Calculated properties

Y6AlSnC2 (space group Fm-3m)
functional: PBEsol
calculated band gap: 0.00 eV

tetragonal Sr-Ir-Ga compound SrIrGa3 (space group I4mm)
functional: HSE06
lowest optical phonon at the zone centre (negative if imaginary): 82.13 cm⁻¹

rhombohedral Hg3S2Se (space group R3m)
functional: r2SCAN
remark: without LO-TO splitting
top optical phonon: 268 cm-1

rhombohedral SrCu4As2 (strontium copper arsenide) (space group R-3m)
functional: HSE06
energy of formation: -0.47 eV/atom

orthorhombic plumbous oxide (space group Pnma), P = 1 GPa
functional: r2SCAN+rVV10
volume: 18.1 Å³/atom
experiment: PbO (P4/nmm) at ambient pressure: volume 19.83 Å³/atom (295 K, diffraction)

orthorhombic GeMo2Si3 (space group Amm2)
functional: r2SCAN
density of states within about 0.2 eV of the Fermi level: 0.074 states/eV per atom

MgCd3S4 (space group P3m1)
functional: HISS
calculated smallest direct gap: 3.046 eV

rhombohedral Mg2HgZn2Te5 (magnesium mercury zinc telluride) (space group R3m), P = 2 GPa
functional: PET-OMAD-S (machine-learned potential)
volume: 30.0 Å³/atom

rhombohedral ClCsF6 (space group R-3m)
functional: HSE06
volume: 19.2 Å³/atom

triclinic Al3GeIn3Sc3Sn2 (space group P-1)
functional: r2SCAN+SOC
calculated band gap: 0.00 eV

hexagonal CScTeY (space group P-6m2)
functional: HISS
remark: without LO-TO splitting
top optical phonon: 545 cm-1

trigonal BiMnO6Sb (space group P312)
functional: PBEsol
remark: doubtful: the cell and its end members may not have kept one structure
energy of mixing from MnSb2O6 and MnBi2O6 in the P-31m structure: 36.47 meV/atom